Computed values

gadolinium scandate (GdScO₃) [P2₁/m, monoclinic], (001) surface plane, 12.0 Å slab by HSE12s → highest spin moment of any atom 6.958 μB
silica (SiO₂) [P1, triclinic], Nb incorporated on the Si sublattice (site 2 of 4), 12.5% Nb substitution by DFT (r2SCAN) (remark: doubtful: differences from other cells or methods may come from unequal k-meshes, smearings or other settings) → highest spin moment of any atom 0.705 μB
Ti4Cu2O [Fd-3m], Fe substituting for Ti (6-fold site), 1 in 16 by DFT (r2SCAN) → highest spin moment of any atom 3.044 μB
CsH₄AlO₂F₄ [C2/c, monoclinic], neutral Al interstitial, 24-atom supercell by DFT (LDA) (remark: doubtful: differences from other cells or methods may come from unequal k-meshes, smearings or other settings) → highest spin moment of any atom 0.209 μB
Mn₂GeI₆ [P3̄1m, trigonal] by rVV10 (remark: not the ground state) → highest spin moment of any atom 4.516 μB
Hf₃VS₂Se₆ [Cm, monoclinic], nanosheet, thickness 1 layer by HISS → highest spin moment of any atom 1.195 μB
Sb₄Te₃ [R3̄m, rhombohedral], Nb incorporated on the Sb sublattice (6-fold site), 1 in every 28 substituted by DFT-PBEsol → highest spin moment of any atom 1.196 μB
VGeO4 [I41md], (110) surface, 8.9 Å film by hybrid DFT (HSE06) → highest spin moment of any atom 1.032 μB
LiSc₂NbO₆ [R3, rhombohedral], Ti incorporated on the Nb sublattice, 1 in every 4 substituted by DFT-PBEsol (remark: doubtful: differences from other cells or methods may come from unequal k-meshes, smearings or other settings) → highest spin moment of any atom 0.169 μB
NiZnGeO₄ [Cmcm, orthorhombic] by optB88-vdW (remark: not the ground state) → highest spin moment of any atom 1.595 μB
europium thiosilicate (Eu₂SiS₄) [P2₁/m, monoclinic] by PBEsol+U → highest spin moment of any atom 6.741 μB
SbVO₄ [P2₁/c, monoclinic], (001) surface plane, 5.2 Å slab by DFT (r2SCAN) (remark: not the ground state) → highest spin moment of any atom 0.000 μB
CuInCrS₄ [Imma, orthorhombic] by HISS → highest spin moment of any atom 2.930 μB
SrSiO3 [Pm-3m], Mo substituting for Si, 1 in 8 by DFT (r2SCAN) (remark: doubtful: differences from other cells or methods may come from unequal k-meshes, smearings or other settings) → highest spin moment of any atom 1.224 μB
PbMnBr₄ [P2/m, monoclinic], nanosheet, 2-layer slab by r2SCAN+D3(BJ) → highest spin moment of any atom 4.626 μB
Cs₂UI₄Br₂ [I4/mmm, tetragonal] by rMS-RPBEl → highest spin moment of any atom 2.087 μB
Co3Se4O10Cl2 [C2/m] by PBEsol+SOC → highest spin moment of any atom 2.549 μB, maximum on-site orbital magnetic moment (absolute value) 0.306 μB
AgBSe₂ [P1, triclinic], Sb incorporated on the Se sublattice (site 2 of 4), 1 in every 16 substituted by hybrid DFT (HSE06) (remark: doubtful: differences from other cells or methods may come from unequal k-meshes, smearings or other settings) → highest spin moment of any atom 0.457 μB
neptunium triiodide (NpI₃) [Cmcm, orthorhombic], nanosheet, 2-layer slab by HSE06+D3(BJ) → highest spin moment of any atom 3.878 μB
Mg₁₆C₁₆GeN₃₁ [R3m, rhombohedral] by TM → highest spin moment of any atom 0.295 μB
NaLi₂CrO₄ [I4̄2m, tetragonal], (100) surface plane, 10.0 Å slab by hybrid DFT (HSE06) → highest spin moment of any atom 0.862 μB
elpasolite K₂NaCrF₆ by DFT-PBEsol → highest spin moment of any atom 2.487 μB
LiMn₃S₄F₂ [P3̄m1, trigonal] by HISS → highest spin moment of any atom 4.340 μB
cobalt(II) oxide (CoO) [P6₃mc, hexagonal] by TASK (remark: not the ground state) → highest spin moment of any atom 2.584 μB [expt.: CoO (NaCl type): ordered moment = 3.8 μB (for Co, low temperature, type 2 structure, moment 11.5 deg from [001], neutron diffraction)]
HCrO₂ [Cc, monoclinic] by DFT-PBEsol (remark: doubtful: it relaxed to a cell whose proportions differ from the given one's by over 8%) → highest spin moment of any atom 2.393 μB
NaErCl4 [P2/c], (001) surface, 6.8 Å film by hybrid DFT (HSE06) → highest spin moment of any atom 2.961 μB
Ba₂CoB₂O₆ [C2/m, monoclinic], (010) surface plane, 7.9 Å slab by r2SCAN+rVV10 (remark: not the ground state) → highest spin moment of any atom 2.631 μB
Ta₂Cr₂O₁₁ [R3̄m, rhombohedral], H incorporated on the O sublattice (site 3 of 3), 1 in every 22 substituted by DSH (remark: doubtful: differences from other cells or methods may come from unequal k-meshes, smearings or other settings) → highest spin moment of any atom 1.284 μB
Cr₃Al₄ [I4/mmm, tetragonal], (100) surface plane, 6.0 Å slab by DFT (r2SCAN) (remark: doubtful) → highest spin moment of any atom 3.792 μB
Ca₃ZnMnO₆ [R3̄c, rhombohedral] by DFT (r2SCAN) (remark: not the ground state) → highest spin moment of any atom 2.610 μB [expt.: ordered moment = 2.36 μB (for Mn, at 5 K, by neutron diffraction, on a powder)]
GdTlTe₂ [R3̄m, rhombohedral] by hybrid DFT (HSE06) → highest spin moment of any atom 6.886 μB
CsCrTe₂ [R3̄m, rhombohedral], (112̄0) surface plane, 8.3 Å slab by DFT (r2SCAN) → highest spin moment of any atom 3.492 μB